{"compound": "monoclinic Hf2TiC2", "space_group": "C2/m", "method": "PET-OMat-S (machine-learned potential)", "E_f [eV per atom]": -0.80}
{"compound": "PtSnNb2S8", "system": "neutral Pt-on-Nb antisite defect (site 2 of 2) in a sheet, 36 atoms per supercell", "method": "r2SCAN+SOC", "E_vac − EF [eV]": 5.84}
{"compound": "tetragonal MgGa2SnN4", "space_group": "I-42m", "system": "In-for-Sn substitution, 1-in-4 replacement", "method": "DD-PBE0", "computed E_LUMO − E_HOMO [eV]": 0.000, "largest on-site spin moment [μ_B]": 0.169}
{"compound": "tetragonal NaAuC2(110) surface", "space_group": "P4/mmm", "system": "film thickness 10.5 Å", "method": "PBEsol+D3", "computed min. direct gap [eV]": 1.754}
{"compound": "rhombohedral Rb2K2CdP2(11-20) surface", "space_group": "R-3m", "system": "film thickness 5.8 Å", "method": "MACE-MPA-0 (machine-learned potential)", "surface energy per unit area [J/m2]": 0.17}
{"compound": "Hf4Zr3C2N5", "space_group": "I4mm", "system": "P substituting for N (site 5 of 5), 10% P", "method": "PBEsol", "electronic DOS in a window of about ±0.4 eV centered on the Fermi energy [states/eV per atom]": 0.276}
{"compound": "monoclinic TiCu5Au4", "space_group": "C2/m", "method": "r2SCAN", "volume [Å³ per atom]": 14.4}
{"compound": "La2Co2Si", "space_group": "R-3m", "system": "Mn substituting for Co, 1 in 14", "method": "r2SCAN+rVV10", "electronic DOS in a window of about ±0.4 eV centered on the Fermi energy [states/eV per atom]": 0.878, "spin polarization near the Fermi level [%]": -10.98, "total magnetic moment per cell [μ_B]": 10.59, "largest on-site spin moment [μ_B]": 3.095}
{"compound": "monoclinic MoPAs", "space_group": "C2/m", "method": "PBEsol", "remark": "without LO-TO splitting", "highest optical phonon frequency at Γ [cm^-1]": 418}
{"compound": "tetragonal K3NiO2", "space_group": "P42/mnm", "method": "r2SCAN+rVV10", "volume [Å³ per atom]": 20.6, "measured": "K3NiO2 (P41212): volume 21.34 Å³/atom (diffraction)"}
{"compound": "orthorhombic SrLaPd2As2", "space_group": "Imm2", "method": "HSE06", "remark": "doubtful", "energy of mixing ΔE_mix (reference states: LaPdAs and SrPdAs, both in space group P63/mmc) [meV/atom]": -6.667}
{"compound": "Pt3Ge2", "space_group": "Cmcm", "method": "HSE03", "electronic DOS in a window of about ±0.4 eV centered on the Fermi energy [states/eV per atom]": 0.323}